Computed values

Crystal  Symmetry  Case  Method  Remark  Atomic volume [Å3/atom]  experiment
Sr4SnTe5  R-3m  -  r2SCAN  -  36.8  -
MoTa2Ti  Immm, no. 71  -  EAM (force field)  -  17.2  -
HfPtSi  F-43m  at 2.5 GPa  SCAN+rVV10  -  17.8  HfPtSi (Pnma) at ambient pressure: volume = 15.91 Å³/atom (diffraction)
Ag2Al5  C2/m, no. 12  -  r2SCAN+rVV10  -  16.4  -
Ge3Pd3Ti2V  Amm2, no. 38  -  PBEsol  not the ground state; doubtful  15.0  -
F2LiMn3S4  P-3m1, no. 164  [11-20] axis strained uniaxially by -2%  rVV10  -  16.0  -
Ruddlesden-Popper Ba2O4Sn  I4/mmm, no. 139  [001] axis strained uniaxially by -0.5%  PBEsol  -  16.3  unstrained Ba2O4Sn (I4/mmm): volume = 16.17 Å³/atom (diffraction)
Ag3K3Sb2  R-3m, no. 166  -  r2SCAN  -  31.1  -
AlCoHfRu  F-43m, no. 216  -  r2SCAN  -  14.3  -
Cu2CdGeSSe3  Cm  at 4 GPa  PET-MAD-S 1.6 (machine-learned potential)  -  21.0  -
BaGaSnZn2  I4mm, no. 107  -  LDA  -  22.0  -
CNbRuZr  P63mc, no. 186  -  r2SCAN-L  -  14.7  -
InP  -  -  LDA  -  24.6  volume = 25.41 Å³/atom (diffraction)
Br4CsK2Rb  P2/m, no. 10  -  PBEsol  -  39.1  -
GeMoSi3V  Cm, no. 8  -  r2SCAN  -  13.4  -
GdCu4In  F-43m  -  r2SCAN  -  15.6  -